YSc4In3N8 (Pm), -2% biaxial strain in the (001) plane / revPBE / m_h* (harmonic average over directions): 0.590 mₑ
AlBaSi (#187), -1.5% biaxial strain in (0001), no Poisson relaxation / r²SCAN / lowest optical phonon frequency at Γ (imaginary shown as negative): 116.1 cm⁻¹
MoFeNi2 (P4/mmm) / GGA-PBE (remark: doubtful) / average v_F: 3.135 10⁵ m/s / spin polarization around the Fermi energy: -22.94 %
ordered Hf0.5Zr0.5S1.5Se0.5 (#156), uniaxial [0001] strain of +2%, laterally clamped / PBE+D3(BJ) / mean nearest-neighbour distance: 2.569 Å / smallest first-neighbour distance of sulfur: 2.544 Å / distance from sulfur to the furthest atom in its first coordination sphere: 2.548 Å
Al3CuCo2W2 (#47), (100) biaxial strain, ε = +0.75% / GGA-PBE / D(E) averaged from about 0.2 eV below to about 0.2 eV above E_F: 0.802 states/eV per atom / energy relative to the unstrained structure: 0.629 meV per atom / average in-plane stress (σ_xx + σ_yy)/2 (tensile > 0): 0.993 GPa
Rh3Mo (#221) / MACE-MPA-0 (machine-learned potential) / atomic volume: 14.4 A^3/atom; vs lab value: Rh3Mo (P63/mmc): volume 14.02 Å³/atom (diffraction)
TaHf2 (#164), pressure: 1 GPa / GGA-PBE / a: 3.096 Å / unit cell dimension c: 15.17 Å / mass density: 14.19 g/cm3 / mean nearest-neighbour distance: 3.051 Å / average distance from the Ta site to its 3 nearest neighbors: 3.006 Å
ordered K0.5Li0.5NbSe3 (#155) / TPSS (remark: doubtful: so small a gap may close between the k-points) / calculated energy band gap: 0.02 eV
ordered Sn0.5Ge0.5S (#123) / GGA-PBEsol (remark: without LO-TO splitting) / ω_max(Γ): 171 cm⁻¹
Y3Hf3CoHg2 (Amm2) / RPBE (remark: doubtful: it includes the strain energy of another functional's geometry) / formation enthalpy: -0.08 eV/atom
zinc-blende GeC (F-43m), +3.6% uniaxial strain along [111] / PBE+D3(BJ) / atomic volume: 12.3 A^3/atom
ordered Al0.25In0.75P0.25As0.75 (#38) / SevenNet-l3i5 (machine-learned potential) / atomic volume: 27.3 A^3/atom
ordered Al0.8In0.2N (#166) / PET-OMat-S (machine-learned potential) / G_VRH: 155.2 GPa / aggregate Young's modulus Y (VRH): 376.3 GPa / second-order elastic constant C11: 467.9 GPa / second-order elastic constant C12: 144.2 GPa / second-order elastic constant C13: 58.18 GPa / second-order elastic constant C33: 505.8 GPa
TaTi (#65) / r²SCAN / atomic volume: 17.5 A^3/atom
SnSi2 (#164), fixed GeSi2 cell / GGA-PBEsol / D(E) averaged from about 0.2 eV below to about 0.2 eV above E_F: 0.245 states/eV per atom
CoNi6Al (P4/mmm) / GGA-PBE / atomic volume: 11.1 A^3/atom